| compound | symmetry | system | functional | result | experiment |
|---|---|---|---|---|---|
| tetragonal LiTcO2F4(001) slab | P-42_1m | - | HSE06, with the vacuum from r2SCAN+rVV10 | ionisation energy by HSE06 10.08 eV; electron affinity by HSE06 at the most stable face 5.68 eV | - |
| rhombohedral tin disulfide(0001) slab | R-3m | - | HSE06, with the vacuum from r2SCAN+rVV10 | ionisation energy by HSE06 7.22 eV; electron affinity by HSE06 at the most stable face 5.06 eV | SnS2 (P-3m1): ionisation energy = 6.44 eV (single crystal, 300 K, slight surface contamination, possible band bending, XPS), electron affinity = 4.16 eV (single crystal, 300 K, slight surface contamination, possible band bending, XPS and IPES) |
| lucabindiite (KAs4O6Cl) | - | (0001) face | HSE06, with the vacuum from r2SCAN+rVV10 | ionisation energy by HSE06 7.05 eV; electron affinity by HSE06 at the most stable face 2.43 eV | - |
| monoclinic Ge2SeS(100) slab | P2_1/m | - | HSE06, with the vacuum from r2SCAN+rVV10 | ionisation energy by HSE06 5.03 eV; electron affinity by HSE06 at the most stable face 3.50 eV | Ge2SeS (alloy, Pnma): ionisation energy = 5.6 eV (XPS) |
| sulvanite-type copper tantalum sulfide(100) slab | P-43m | - | HSE06, with the vacuum from r2SCAN+rVV10 | ionisation energy by HSE06 5.26 eV; electron affinity by HSE06 at the most stable face 2.35 eV | - |
| orthorhombic Y2MoTe3O12(100) slab | Pnma | - | HSE06, with the vacuum from r2SCAN+rVV10 | ionisation energy by HSE06 7.49 eV; electron affinity by HSE06 at the most stable face 3.35 eV | - |
| rhombohedral GaAlPSe(0001) slab | R3m | - | HSE06, with the vacuum from r2SCAN+rVV10 | ionisation energy by HSE06 4.95 eV; electron affinity by HSE06 3.08 eV | - |
| ScGeO2N | P63/mmc | (10-10) surface | HSE06, with the vacuum from r2SCAN | ionisation energy by HSE06 6.45 eV; electron affinity by HSE06 3.15 eV | - |
| tetragonal Pb2OS(001) slab | P4/nmm | - | HSE06, with the vacuum from r2SCAN+rVV10 | ionisation energy by HSE06 4.68 eV; electron affinity by HSE06 at the most stable face 2.66 eV | - |
| triclinic TaS2Br2(001) slab | P-1 | - | HSE06, with the vacuum from r2SCAN+rVV10 | ionisation energy by HSE06 5.81 eV; electron affinity by HSE06 at the most stable face 3.41 eV | - |
| half-Heusler HfPtGe | F-43m | (110) surface | HSE06, with the vacuum from r2SCAN+rVV10 | ionisation energy by HSE06 4.55 eV; electron affinity by HSE06 3.03 eV | - |
| rhombohedral NbIO6(11-20) slab | R-3 | - | HSE06, with the vacuum from r2SCAN+rVV10 | ionisation energy by HSE06 9.34 eV; electron affinity by HSE06 at the most stable face 6.12 eV | - |
| triclinic NbSe2Cl2(001) slab | P-1 | - | HSE06, with the vacuum from r2SCAN+rVV10 | ionisation energy by HSE06 5.61 eV; electron affinity by HSE06 at the most stable face 3.81 eV | - |
| triclinic BiSb3O4F12(010) slab | P1 | - | HSE06, with the vacuum from r2SCAN+rVV10 | ionisation energy by HSE06 10.99 eV; electron affinity by HSE06 at the most stable face 7.49 eV | - |
| CuAlI4 | I-4 | (100) surface | HSE06, with the vacuum from r2SCAN+rVV10 | ionisation energy by HSE06 6.63 eV; electron affinity by HSE06 2.79 eV | - |
| PbF4 | I41/amd | (101) surface | HSE06, with the vacuum from r2SCAN+rVV10 | ionisation energy by HSE06 11.89 eV; electron affinity by HSE06 8.66 eV | - |
| tetragonal thorium nitride chloride(001) slab | P4/nmm | - | HSE06, with the vacuum from r2SCAN+rVV10 | ionisation energy by HSE06 6.39 eV; electron affinity by HSE06 at the most stable face 2.85 eV | - |
| α-germanium monosulfide(100) slab | - | - | HSE06, with the vacuum from r2SCAN+rVV10 | ionisation energy by HSE06 5.19 eV; electron affinity by HSE06 at the most stable face 3.42 eV | GeS (Pnma): electron affinity = 4.11 eV (photoemission ionisation energy minus band gap); GeS (orthorhombic (GeS-type, Pnma)): ionisation energy = 5.7 eV (photoemission) |
| orthorhombic La2MoO4(Te2O5)(TeO3) | Pnma | (100) face | HSE06, with the vacuum from r2SCAN+rVV10 | ionisation energy by HSE06 7.62 eV; electron affinity by HSE06 at the most stable face 3.32 eV | - |
| matlockite-type bismuth oxychloride(001) slab | - | - | HSE06, with the vacuum from r2SCAN+rVV10 | ionisation energy by HSE06 8.19 eV; electron affinity by HSE06 4.62 eV | - |
| tetragonal HgTh(AsO4)2(100) slab | I-4 | - | HSE06, with the vacuum from r2SCAN+rVV10 | ionisation energy by HSE06 8.40 eV; electron affinity by HSE06 4.49 eV | - |
| TlSbO2 | C2/c | (010) surface | HSE06, with the vacuum from r2SCAN+rVV10 | ionisation energy by HSE06 4.82 eV; electron affinity by HSE06 at the most stable face 3.04 eV | - |
| rhombohedral Rb2Ca2Mg3(CO3)6(0001) slab | R-3 | - | HSE06, with the vacuum from r2SCAN+rVV10 | ionisation energy by HSE06 3.15 eV; electron affinity by HSE06 at the most stable face -3.16 eV | - |
| RbLiO | P4/nmm | (001) surface | HSE06, with the vacuum from r2SCAN+rVV10 | ionisation energy by HSE06 1.48 eV; electron affinity by HSE06 -1.82 eV | - |